Calculated properties

With r2SCAN+rVV10, we obtain for ZrCl (R-3m) a volume of 22.6 Å³ per atom. In experiments on it, the volume is 22.37 Å³/atom (diffraction).

Calculations on cubic Nb₆CuTe (Pm-3) with r²SCAN yield a total magnetic moment per atom of 0.00 μB/atom.